Simulation summary

Zn3As2 [P42/nmc] was studied in DFT (LDA), where its cell volume per atom equals 19.4 Å^3/atom. As measured, Zn3As2 (P42/nmc) has a volume of 20.33 Å³/atom (diffraction).